Ni<sub>2</sub>Sc<sub>2</sub>Si (Immm), -2.25% biaxial strain in the (001) plane, other dimensions held / HSE12s / theoretical band gap 0.0 eV
YLaCN<sub>2</sub>O<sub>2</sub> (P3m1), at 10 GPa / evGW0@PBEsol / theoretical band gap 5.5 eV
InAsO<sub>3</sub> (R3m) / DFT (PBEsol) / theoretical band gap 2.6 eV
TaTiSi (Fmmm) / hybrid DFT (HSE06) / theoretical band gap 0.0 eV
Sn4TiS4Se6 (P3m1), at 4 GPa / DFT (LDA) / theoretical band gap 0.0 eV
PtTi<sub>3</sub> (Pm-3n), +2% biaxial strain in the (111) plane / hybrid DFT (HSE06) / theoretical band gap 0.0 eV; vs experiment: unstrained PtTi3 (Pm-3n): band gap 0 eV (a metal, no gap)
Ti<sub>3</sub>CO<sub>8</sub> (P1) / MS-PBEl / theoretical band gap 3.7 eV
HfSnO4 (C2/m) / DFT (r2SCAN) / theoretical band gap 3.0 eV